Computed values

With r2SCANh, we obtain for Pt15CoSe16 in Fmmm a maximum local magnetic moment of 1.18 μB and a magnetization of 0.02 T.

When ScFeO3 (R3c) is measured, the ordered moment is 3.71 μB (for Fe, 5 K, neutron powder diffraction). With r²SCAN, we obtain for LiNbO3-type ScFeO3 in R3c a maximum local magnetic moment of 3.76 μB, a magnetization of 0.00 T and an energy change from FM to the most stable non-FM ordering of -237 meV per magnetic atom.

Calculations on VIn16Sc15S48 in P1 with LDA (remark: the magnetic order is undecided) yield a maximum local magnetic moment of 1.51 μB, a magnetization of 0.01 T and an energy change from FM to the most stable non-FM ordering of 0.0 meV per magnetic atom.

Calculations on GaCo4Ti3 in R-3m with r²SCAN yield a maximum local magnetic moment of 1.29 μB, a magnetization of 0.34 T, an absolute spin polarisation at the Fermi level of 100 % and an energy change from FM to the most stable non-FM ordering of 67 meV per magnetic atom.